We ran DFT-LDA on trigonal HgPbS2 (P3m1) and found that its calculated band gap E_g is 0.6 eV.
We ran DFT (PBE) on a nanosheet of GaTe (at the lattice parameters of GaSe) and found that its calculated band gap E_g is 0.8 eV.
We ran DFT (PBEsol) on trigonal ordered Ga0.25Al0.75N (P3m1) (under uniaxial strain of -0.8% in the [0001] direction) and found that its strain energy is 0.723 meV per atom and its uniaxial normal stress (compression negative) is -2.593 GPa.
We ran DFT-LDA on tetragonal Ti2PbBaO6 (P4/mmm) and found that its average volume per atom is 12 Å^3/atom.
We ran DFT (PBE) on SnSi5C6 (P3m1) (-3% uniaxial strain along [11-20]) (remark: doubtful: the gap is so narrow that the bands may be inverted) and found that its directional harmonic mean hole mass ⟨1/m_h*⟩⁻¹ is 0.611 m0.
We ran DFT (PBE) on DyNiSb (F-43m) and found that its electronic DOS in a window of about ±0.2 eV centered on the Fermi energy is 2.585 states/eV per atom, its average band velocity magnitude at E_F is 0.397 10⁵ m/s, its spin polarization near E_F is -95.14 % and its largest local spin magnetic moment μ_spin is 4.809 μ_B.
We ran DFT (PBE) on cubic TcN (Pm-3m) and found that its average volume per atom is 11 Å^3/atom.
When HfN (P63/mmc) (+3.6% uniaxial strain along [0001]) is calculated with r2SCAN meta-GGA, the average volume per atom is 12 Å^3/atom. As measured, unstrained HfN (Fm-3m) has a volume of 11.53 Å³/atom (diffraction).
We ran DFT-LDA on MgSnGe2N4 (Cm) (at 20 GPa) and found that its CBM effective mass is 0.55 m0.
We ran AM05 on tetragonal PdRh (P4/mmm) (at the lattice parameters of CoPd) and found that its calculated band gap E_g is 0.0 eV.
We ran PET-OMat-S (machine-learned potential) on orthorhombic NiCoIrSi6 (Imm2) (remark: without LO-TO splitting) and found that its highest phonon wavenumber at q = 0 (without LO–TO splitting) is 394 cm⁻¹.
When cubic LuRh2Mn (Fm-3m) (at the lattice parameters of MnRh2Ti) is calculated with PET-OMat-S (machine-learned potential), the longitudinal sound speed in the polycrystalline material is 5.506 km s⁻¹, the transverse sound velocity v_t of the polycrystalline aggregate is 2.596 km s⁻¹ and the θ_D^el is 356.9 K.